Simulation summary

| compound | symmetry | case | observed | theory | remark | result |
|---|---|---|---|---|---|---|
| Ga2AlInAsSb3 | Cm | - | - | PBE | doubtful: it includes the strain energy of another functional's geometry | excess enthalpy over a mechanical mixture of Cm Ga2Al2AsSb3 and Cm Ga2In2AsSb3 15.03 meV per atom |
| rhombohedral NbHfCN | R3m, rhombohedral | - | - | PBEsol | - | average DOS within approximately ±0.4 eV of the Fermi level 0.319 states/eV per atom |
| tetragonal HfSiO4(110) surface | I4_1/amd, tetragonal | 11.6 Å slab | - | PET-OMat-S (machine-learned potential) | - | surface energy γ 1.22 J/m2 |
| rhombohedral NbSiC2 | R3m, rhombohedral | neutral Si antisite on the C site (SiC) (next to 3 Nb and 1 Si), 28-atom supercell, referenced to the pure elements | - | LDA | doubtful: it includes the strain energy of another functional's geometry | defect formation enthalpy ΔH_f 1.59 eV |
| orthorhombic W3Ta2(010) surface | Fmmm, orthorhombic | 6.8 Å slab | - | PBEsol | - | computed VBM–CBM gap 0.00 eV |
| orthorhombic Si5CGe4 | Imm2, orthorhombic | - | - | PBEsol | - | E_form 0.14 eV/atom |
| orthorhombic TaSi2 | Fddd, orthorhombic | Ta-site Zr (ZrTa), 12.5% Zr doping | - | PBE | - | unit-cell parameter a 4.839 Å; unit-cell edge length b 8.504 Å; c-axis length 8.720 Å; mean distance between the dopant and its 14 nearest neighbours 2.907 Å; relative change in volume per atom 1.157 % |
| trigonal GaIn3P2As2 | P3m1, trigonal | neutral As-site vacancy (VAs) (next to 1 Ga and 3 In), 32 atoms/cell | - | PBEsol | doubtful | M_tot per cell 0.332 μB; max. atomic spin moment m_s 0.035 μB |
| trigonal GaInPAs | P3m1, trigonal | - | - | HSE03 | - | computed largest eigenvalue gap in the neighborhood of the Fermi level 0.754 eV; computed HOMO-LUMO gap 0.754 eV |
| hcp Hf | P63/mmc | (11-20) surface, 4.8 Å film | - | optB88-vdW | - | average DOS within approximately ±0.2 eV of the Fermi level 1.187 states/eV per atom |
| orthorhombic CrO3 | Ama2, orthorhombic | - | a = 5.743, b = 8.557, c = 4.789 Å (diffraction, on the paper's own axes) | PBE+D3(BJ) | - | unit-cell parameter a 5.749 Å; unit-cell edge length b 8.478 Å; c-axis length 4.782 Å |
| triclinic Cd3Br4Cl2 | P-1, triclinic | nanosheet, number of layers: 1 | - | rev-vdW-DF2 | - | electron affinity (EA) 4.22 eV |